Computed values

Crystal; Space group; System; Method; Remark; Result; expt.
V₆GeAs; Pm-3, no. 200; -; rVV10; -; density of states within about 0.2 eV of the Fermi level 1.151 states/eV per atom; -
scandium aluminum nitride Sc₂AlN₃; I4/mmm, no. 139; +2% biaxial strain in the (001) plane, other dimensions held; r2SCAN; -; "energy relative to the unstrained cell 11.97 meV/atom; mean in-plane stress, positive in tension 8.982 GPa"; -
LaAgZnAs2; P3m1; -; PBEsol; -; lowest optical phonon at the zone centre (negative if imaginary) 54.95 cm⁻¹; -
Zn₂GeSiSb₄; I-4, no. 82; -; MACE-MPA-0 (machine-learned potential); -; bulk modulus 49 GPa; -
strontium beryllium phosphide SrBe₂P₂; I4/mmm, no. 139; -; PBEsol; -; mean electron effective mass 0.38 m_e; -
MoRu₂IrAl₂ intermetallic; I4mm, no. 107; -; PET-OMAD-S (machine-learned potential); -; "transverse speed of sound in a polycrystal 3.252 km/s; elastic Debye temperature 452.8 K"; -
Ga₃Al₂AsSb₄; Imm2, no. 44; -; PBEsol; -; bulk modulus 55 GPa; -
LaLuSe2F2; Amm2; -; r2SCAN; -; volume 23.6 Å³/atom; -
strontium zinc gallium germanide SrZnGaGe₂; I-4m2, no. 119; -; HSE06; -; volume 21.6 Å³/atom; -
Cd₆Te₅Se; P31m, no. 157; -; SevenNet-0 (machine-learned potential); -; volume 35.3 Å³/atom; -
W₈NbMo intermetallic; P-1, no. 2; -4.5% biaxial strain in the (001) plane, other dimensions held; PBEsol; -; "energy relative to the unstrained cell 159.8 meV/atom; mean in-plane stress, positive in tension -40.28 GPa"; -
Pt4S5Te3; P3m1; -; rVV10; without LO-TO splitting; highest zone-center phonon frequency 302 cm-1; -
strontium silver selenide SrAg₂Se₂; P-3m1, no. 164; -; LDA; -; theoretical band gap 0.28 eV; -
Mg2NbPd3; P4/mmm; -; MACE-MPA-0 (machine-learned potential); -; "elastic constant C44 73.60 GPa; Poisson's ratio (Hill average) 0.303; longitudinal speed of sound in a polycrystal 4.903 km/s; transverse speed of sound in a polycrystal 2.606 km/s; elastic Debye temperature 342.9 K"; -
NbIrPb; F-43m; -; PET-OMAD-S (machine-learned potential); -; formation energy -0.11 eV/atom; -
GaB₄As₂P₂Sb; P1, no. 1; -; PET-OMAD-S (machine-learned potential); -; "longitudinal speed of sound in a polycrystal 6.935 km/s; transverse speed of sound in a polycrystal 4.208 km/s; elastic Debye temperature 562.0 K"; -
aluminum monoxycarbide; R-3m, no. 166; +2.25% biaxial strain in the (10-10) plane; PBEsol; -; "lowest optical phonon at the zone centre (negative if imaginary) 139.2 cm⁻¹; mean lattice thermal conductivity at 300 K 9.388 W/(m K); lattice thermal conductivity across the c axis at 300 K 10.11 W/(m K); lattice thermal conductivity along the c axis at 300 K 7.945 W/(m K); mean lattice thermal conductivity at 300 K with a single isotope of each element 9.396 W/(m K)"; -
SrLuZn₂Ga₂ intermetallic; P-3m1, no. 164; -; r2SCAN; -; "density 6.815 g/cm³; mean distance to the nearest neighbour 2.764 Å; lattice constant a 4.416 Å; lattice constant c 7.688 Å; mean distance from the Lu site to its 12 nearest neighbours 2.970 Å"; -
ScGaAl2N4; Pmm2; -; PBEsol; -; "shear modulus (Hill average) 78.53 GPa; Young's modulus (Hill average) 205.8 GPa; Poisson's ratio (Hill average) 0.310; longitudinal speed of sound in a polycrystal 8.427 km/s; transverse speed of sound in a polycrystal 4.418 km/s"; -
indium palladium arsenide InPd₅As; P4/mmm, no. 123; -; MACE-MPA-0 (machine-learned potential); -; formation energy -0.49 eV/atom; -
potassium magnesium cadmium arsenide KMg₂Cd₂As₃; R-3m, no. 166; -; LDA; -; volume 24.3 Å³/atom; -
strontium calcium lead selenide SrCa₂PbSe₄; P2/m, no. 10; -; PBEsol; -; "transverse speed of sound in a polycrystal 2.393 km/s; elastic Debye temperature 262.8 K"; -
lutetium cobalt iridium germanide LuCoIrGe₂; I-4m2, no. 119; +1.5% biaxial strain in the (001) plane; r2SCAN; -; lowest optical phonon at the zone centre (negative if imaginary) 86.41 cm⁻¹; -
Ga₅AlP₄Sb₂; Pmm2, no. 25; -; HSE06; -; theoretical smallest direct gap 1.046 eV; -
calcium gallium oxide Ca₃GaO; Pm-3m, no. 221; -0.8% biaxial strain in the (001) plane; PBEsol; without LO-TO splitting; highest zone-center phonon frequency 315 cm-1; -
211 MAX phase vanadium aluminum carbide; -; -1.5% biaxial strain in the (10-10) plane; PBEsol; -; "electron-phonon coupling constant λ 0.257; electrons' mean free path at 300 K 8.650 nm"; -
hafnium molybdenum titanium nitride HfMoTi₂N₄; Pmmm, no. 47; on the lattice of HfZrTi2N4; HSE06; -; density of states within about 0.2 eV of the Fermi level 0.307 states/eV per atom; -
Hf2SnSSe5; Cm; +3% uniaxial strain along [010], other dimensions held; vdW-DF2; without LO-TO splitting; highest zone-center phonon frequency 279 cm-1; -
mercury tin chloride HgSnCl₆; R-3, no. 148; -; optB88-vdW; -; formation energy -0.94 eV/atom; -
InPO4; I41/amd; -; PBEsol; -; volume 11.1 Å³/atom; InPO4 (Cmcm): volume = 11.75 Å³/atom (diffraction)
B11 TiAu; P4/nmm, no. 129; -; LDA; -; volume 16.1 Å³/atom; TiAu (Pm-3m): volume = 17.23 Å³/atom (diffraction)
MgHfRuPt intermetallic; F-43m, no. 216; -; PET-MAD-S 1.6 (machine-learned potential); without LO-TO splitting; highest zone-center phonon frequency 286 cm-1; -